Calculated properties

| crystal | symmetry | system | experiment | theory | remark | result |
|---|---|---|---|---|---|---|
| Al3PAs2 | P3m1 | +1% biaxial strain in the (0001) plane | - | PET-MAD-S 1.6 (machine-learned potential) | - | E_strain 2.193 meV/atom; average in-plane normal stress (+ tensile, − compressive) 1.569 GPa |
| Sr2SnS4 | Ama2 | ε_[100] = +1%, uniaxial | - | GLLB-SC | - | hole effective mass (harmonic mean over directions) 1.590 m₀ |
| InAl5N3As3 | P3m1 | at 2 GPa | - | PBE+D3(BJ) | - | volume 16 A^3/atom |
| GeSc4Te7 | P-3m1 | - | - | rVV10 | - | volume 30 A^3/atom |
| CaPd2As2 | I4/mmm | -3% biaxial strain in the (001) plane | - | DFT-PBEsol | - | volume 18 A^3/atom |
| Co4AgCu3 | I4/mmm | ε_[001] = +2.4%, uniaxial | - | revPBE | - | density of states N(E) averaged over approximately EF ± 0.2 eV 0.917 states/eV per atom; spin polarization near EF -67.54 %; largest local spin magnetic moment μ_spin 1.794 μ_B |
| ordered Sn0.25Si0.75O2 | P2/m | - | - | DFT-PBE | - | calculated bandgap energy 2.8 eV |
| Li8GeO6 | P63cm | - | volume 9.37 Å³/atom (diffraction) | PET-MAD-S 1.6 (machine-learned potential) | - | volume 9 A^3/atom |
| WC-type MoN | P-6m2 | - | MoN (phase not stated): formation enthalpy -70 kJ/mol | DFT (LDA) | doubtful: it includes the strain energy of another functional's geometry | formation energy per atom -0.8 eV/atom |
| Ti4VCN4 | R3m | +1% strain along [0001], no Poisson relaxation | - | DFT-PBE | - | calculated bandgap energy 0.0 eV |
| Na4Fe3ZnAs4 | Pmm2 | - | - | PET-OMat-S (machine-learned potential) | - | volume 19 A^3/atom |
| cubic BaZrO3 | Pm-3m | -1.2% uniaxial strain along [001] | unstrained BaZrO3 (Pm-3m): band gap 4.93 eV (powder, diffuse reflectance) | PBE0@PBE | - | calculated bandgap energy 5.7 eV |
| Sr2OCl2 | Cmmm | - | - | mBJ | doubtful | hole effective mass (harmonic mean over directions) 3.617 m₀ |
| YFe2Si2 | I4/mmm | +1% biaxial strain in the (001) plane | - | DFT-PBEsol | - | density of states N(E) averaged over approximately EF ± 0.2 eV 0.881 states/eV per atom; E_strain 1.930 meV/atom; average in-plane normal stress (+ tensile, − compressive) 2.438 GPa |
| InGaP2 | P3m1 | - | InGaP2 (alloy, F-43m): highest zone-centre phonon 372 cm⁻¹ (infrared transmission) | DFT (LDA) | without LO-TO splitting | highest optical phonon frequency at Γ 363 cm^-1 |
| Al4MgZnO8 | F-43m | biaxial ε∥ = -1%, (111) plane | - | rigid-ion Morse (force field) | - | E_strain 2.533 meV/atom; average in-plane normal stress (+ tensile, − compressive) -4.382 GPa |
| ordered W0.5Mo0.5O3 | P4/mmm | - | - | SevenNet-l3i5 (machine-learned potential) | - | elastic constant C44 57.14 GPa |
| ordered Sn0.5Si0.5O2 | P-6m2 | - | - | DFT-r2SCAN | - | me* 0.56 m₀ |
| TiSiO4 | P2 | ε_[010] = -3.6%, uniaxial | - | SCAN | doubtful | hole effective mass (harmonic mean over directions) 2.218 m₀ |
| Al3P2As | Imm2 | ε_[001] = +1%, uniaxial | - | DFT-PBEsol | - | total (electronic + ionic) dielectric constant 11 |
| InAgSi2O6 | I-42m | - | - | MACE-MPA-0 (machine-learned potential) | - | formation energy per atom -1.8 eV/atom |
| LiInAsCl | R3m | - | - | MACE-MPA-0 (machine-learned potential) | - | formation energy per atom -0.9 eV/atom |
| SnWS4 | P2/m | at 2 GPa | - | rev-vdW-DF2 | - | lattice parameter a 5.378 Å; b-axis lattice constant 3.423 Å; c-axis lattice parameter 6.540 Å; crystallographic density Dx 5.948 g/cm³; mean nearest-neighbor separation 2.438 Å; shortest center-to-vertex distance in the S coordination polyhedron 2.373 Å |
| ordered Hf0.5Ti0.5O2 | R-3m | - | - | DFT-r2SCAN | - | me* 1.18 m₀ |